compound, space group, method, remark, result, measured
ThCr2Si2-type Co₂LaP₂, -, r²SCAN, the magnetic order is undecided, maximum local magnetic moment 0.70 μ_B; saturation magnetization 0.00 T; magnitude of the spin polarization at the Fermi level 0.00 %; magnetic energy difference ΔE = E_other − E_FM (lowest-energy other order) -1 meV per magnetic atom, "ordered moment 0.44 μB (tetragonal ThCr2Si2-type, for Co, neutron powder diffraction), saturation moment per atom 0.16 μB"
Ga₂GeMgP₄, "Pmn2₁, orthorhombic", r²SCAN, -, magnetic moment per atom 0.00 Bohr magnetons per atom, -